PBEsol run on YZn2Al (space group Fm-3m) finished: ρ(300 K) for 8 nm × 8 nm wire = 44.6 micro-ohm cm
r²SCAN+rVV10 run on LiMgCl3 (space group C2/m) finished: ρ = 2.28 g cm⁻³, decomposition energy ΔEd (compound minus competing phases) = 18 meV/atom, energy of cohesion = 3.64 eV atom⁻¹
r²SCAN+rVV10 run on TlSnCl3 (space group Cmc2_1) finished: V/N = 29.4 Å3/atom
G0W0 with spin-orbit coupling run on Na3BiO4 (space group P2/c) finished: calculated E_gap = 3.29 eV; vs experimental value: band gap = 2.61 eV (monoclinic, powder)
r2SCAN run on MoPt2-type VPt2 finished: formation energy from the elements = -0.60 eV atom⁻¹; vs experimental value: formation enthalpy = -111.6 kJ/mol (direct synthesis calorimetry at 1473 K)
a calculation of masses (PBEsol's bands fitted to HSE06's, without spin-orbit coupling) run on CdI2-type SiS2 finished: HSE06 conduction-band complexity factor = 15.5, electron density-of-states effective mass (HSE06) = 2.39 mₑ, HSE06 electron effective mass along the lightest direction = 0.26 mₑ, maximum eigenvalue of the electron effective mass tensor at the HSE06 level = 4.84 mₑ, HSE06 minimum direct CB1–CB2 splitting near the CBM = 3.00 eV, assured Fermi surface complexity factor for electrons from HSE06 = 15.5
r2SCAN run on Pa3HfCo4Sn4 (space group P-43m) finished: ρ = 10.64 g cm⁻³, decomposition energy ΔEd (compound minus competing phases) = 21 meV/atom, energy of cohesion = 5.16 eV atom⁻¹, Fermi-level density of states = 0.59 per eV per atom
PBEsol run on CaNi2Si2 (space group I4/mmm) finished: ρ(300 K) = 12.5 micro-ohm cm
PBEsol, from the optical spectrum run on SrSb2Te (space group P4/mmm), wavelength: 532, thickness: 10 finished: ωp,intra = 6.76 eV
r2SCAN run on NaGaSnO4 (space group P2_1/m) finished: V/N = 13.0 Å3/atom
r²SCAN+rVV10 run on CaPbSb2Br4 (space group P2_1/m) finished: energy separation between the highest and second-highest valence bands at the VBM k-point = 0.38 eV, closest approach in energy of the next band to the lowest conduction band in the vicinity of the CBM = 0.19 eV, smallest energy separation to the next band among states near the valence band maximum = 0.37 eV, mean in-plane effective mass of electrons me* = 0.18 mₑ
r2SCAN run on K2MoO4 (space group C2/m) finished: total magnetic moment per atom = 0.00 μ_B/atom